Calculated properties

Experimentally, bulk NiAs2 (β, rammelsbergite, marcasite type, Pnnm) has a band gap of 0.05 eV (ceramic, approximate thermal gap from 400-500 K data, sintered sample, resistivity versus temperature). At the DFT-LDA level, the (100) surface plane of rammelsbergite (NiAs₂) (11.7 Å film) shows a calculated band-gap energy of 0.00 eV.

Experiment gives bulk GeP (C2/m) a band gap of 0.9 eV. According to DFT-LDA, a free-standing 2D crystal of GeP in C2/m (3 layers) has a calculated band-gap energy of 0.46 eV.

According to HSE06 hybrid DFT, Al₄Sb₃As in P-43m has a calculated band-gap energy of 1.36 eV.

Measurements on TiO2 (P42/mnm) find a band gap of 3.0 eV (rutile, bulk). At the DFT-LDA level, rutile TiO₂ in P4₂/mnm shows a calculated band-gap energy of 1.81 eV.

According to DFT (PBE), the melilite-type La₂Si₃N₄O₃(100) surface (11.7 Å film) has a calculated band-gap energy of 1.99 eV.

According to HSE06@PBE, the GeSi₂(100) surface in Imm2 (7.8 Å film, hydrogen-capped) has a calculated band-gap energy of 1.89 eV.

At the DFT (PBE) level, Ba₃SrHg₂Bi₄ in Cm shows a calculated band-gap energy of 0.00 eV.

At the HSEsol level, TaNbTe8 in P422 shows a calculated band-gap energy of 0.00 eV.